Computed values

Ni3SO6 (R-3) | PBE+U | lattice parameter along the a axis 8.225 angstrom | c 9.871 angstrom
IrCo2Ga3 (P4/mmm), P = 9 GPa | DFT-PBEsol | lattice parameter along the a axis 2.886 angstrom | c 8.499 angstrom | crystallographic density D_x 12.18 g cm⁻³ | average nearest-neighbor distance ⟨d_NN⟩ 2.460 angstrom | min. Ga–1NN distance 2.435 angstrom | d_max from Ga to its first coordination shell 3.131 angstrom
Tl2VCS (P-6m2) | DFT-PBE | lattice parameter along the a axis 3.532 angstrom | c 9.478 angstrom | crystallographic density D_x 8.168 g cm⁻³ | average nearest-neighbor distance ⟨d_NN⟩ 2.499 angstrom
Zr3Si3N8 (R3) | DFT-PBE | lattice parameter along the a axis 9.298 angstrom | c 6.747 angstrom | crystallographic density D_x 4.635 g cm⁻³ | average nearest-neighbor distance ⟨d_NN⟩ 1.814 angstrom | min. N–1NN distance 1.713 angstrom | d_max from N to its first coordination shell 1.983 angstrom
TaNbN (Cm), (001) plane strained biaxially by +4.5% | DFT-PBEsol | lattice parameter along the a axis 5.497 angstrom | b-axis length 9.522 angstrom | c 4.756 angstrom | crystallographic density D_x 11.52 g cm⁻³ | average nearest-neighbor distance ⟨d_NN⟩ 2.177 angstrom | min. Nb–1NN distance 2.186 angstrom
In2SeS (R3m), (0001) plane strained biaxially by -0.75% | PBE+D3(BJ) | lattice parameter along the a axis 3.930 angstrom | c 24.68 angstrom | crystallographic density D_x 5.142 g cm⁻³ | average nearest-neighbor distance ⟨d_NN⟩ 2.591 angstrom | min. In–1NN distance 2.548 angstrom | d_max from In to its first coordination shell 2.792 angstrom
WMoP2I2 (Pmc21) | r2SCAN+D3(BJ) | lattice parameter along the a axis 3.434 angstrom | b-axis length 12.69 angstrom | c 6.181 angstrom | crystallographic density D_x 7.340 g cm⁻³ | average nearest-neighbor distance ⟨d_NN⟩ 2.523 angstrom | min. W–1NN distance 2.419 angstrom
Sr2PdO3 (Immm), (001) plane strained biaxially by +3.6% | DFT-PBE | lattice parameter along the a axis 3.715 angstrom | b-axis length 4.178 angstrom | c 12.69 angstrom | crystallographic density D_x 5.561 g cm⁻³ | average nearest-neighbor distance ⟨d_NN⟩ 2.183 angstrom | min. Sr–1NN distance 2.434 angstrom; vs experiment: Sr2PdO3 (Immm): a = 3.539, b = 3.985, c = 12.847 Å (diffraction, on the paper's own axes); unstrained Sr2PdO3 (Immm): density 6.06 g/cm³ (X-ray density, X-ray powder diffraction)
zinc-blende SiSn | DFT-PBE | lattice parameter along the a axis 6.068 angstrom | crystallographic density D_x 4.363 g cm⁻³ | average nearest-neighbor distance ⟨d_NN⟩ 2.628 angstrom | min. Si–1NN distance 2.628 angstrom | d_max from Si to its first coordination shell 2.628 angstrom
LaYRu6Sn4 (P6/mmm) | DFT-PBE | lattice parameter along the a axis 5.775 angstrom | c 8.335 angstrom | crystallographic density D_x 9.031 g cm⁻³ | average nearest-neighbor distance ⟨d_NN⟩ 2.777 angstrom
In5AlSb6 (Cm) | DFT-PBE | lattice parameter along the a axis 24.12 angstrom | b-axis length 4.650 angstrom | c 8.037 angstrom | crystallographic density D_x 5.199 g cm⁻³ | average nearest-neighbor distance ⟨d_NN⟩ 2.813 angstrom | cell angle beta (conventional cell) 109.3 degrees
CdZnO2 (P3m1) | DFT-PBEsol | lattice parameter along the a axis 3.382 angstrom | c 16.89 angstrom | crystallographic density D_x 6.245 g cm⁻³ | average nearest-neighbor distance ⟨d_NN⟩ 2.033 angstrom